DFT results

[r2SCAN meta-GGA] ordered Al0.5Ga0.5As (space group Cm), neutral As vacancy (site 4 of 4), 36-atom supercell: computed energy gap between occupied and unoccupied states = 0.000 eV
[MACE-MPA-0 (machine-learned potential)] ordered W0.5Mo0.5N (space group P3m1), Ti substituting for Mo, substituted fraction x = 1/9: energy of substitution = -2.4 eV
[LAK] rutile-type CrO2, neutral Cr vacancy, 24-atom supercell: near-Fermi-level density of states (DOS, window half-width ≈ 0.4 eV) = 0.305 states/eV per atom, spin polarization near the Fermi level = 99.96 %, net magnetic moment of the simulation cell (spin only) = 10 μ_B, maximum local spin moment = 2.191 μ_B
[DFT (PBE)] ordered Mg0.5Zn0.5F2 (100) (space group Cmmm), film thickness 10.1 Å: γ_surf = 0.5 J/m2
[LAK] BaHCl, (100) film, about 9 Å thick: computed direct band gap = 4.169 eV
[DFT (PBEsol)] FeTi2S2Se2 (space group C2/m): Debye temperature from elastic constants = 500.5 K
[DFT (PBEsol)] Ge5Si3 (space group P1), As substituting for Si (site 3 of 3), 1 in 12: energy of substitution = 0.5 eV
[DFT (PBEsol)] FeCoNiAl (110) (space group P4mm), film thickness 4.1 Å: γ_surf = 2.0 J/m2
[r2SCAN meta-GGA] In3PAsSb (space group Cm): a-axis length = 14.51 Å, b lattice parameter = 4.376 Å, lattice parameter c = 6.180 Å, mass density = 5.353 g/cm3, mean NN distance = 2.622 Å, β angle of the conventional unit cell = 115.2 degrees
[revPBE] ordered Sb2S1.5Te1.5 (010) (space group C2/m), film thickness 4.1 Å: EA = 3.1 eV
[DFT (PBE)] Cu2SnS3 (space group Cc), (010) surface, 17.4 Å film: EA = 4.9 eV
[DFT (PBEsol)] LiCa3 (space group Pm-3m): atomic volume = 36 Å3/atom
[DFT (PBEsol)] zinc blende CdSe (space group F-43m): atomic volume = 28 Å3/atom [experiment: CdSe (P63mc): volume 28.05 Å³/atom (diffraction)]
[r2SCAN meta-GGA] TiSn2S3Se3, two-dimensional structure (remark: doubtful: the cell and its end members may not have kept one structure): E_mix (reference: TiSSe and SnSSe sheets of the same type) = 57.43 meV per atom
[DFT (PBEsol)] Sc5Al3N8 (space group C2/m), neutral Al vacancy (site 2 of 2), 32-atom cell, from the pure elements (remark: doubtful): energy of formation = 8.0 eV
[DFT (PBE)] ordered Ta0.5Nb0.5W (space group P2/m): a-axis length = 2.811 Å, b lattice parameter = 4.570 Å, lattice parameter c = 5.365 Å, β angle of the conventional unit cell = 99.72 degrees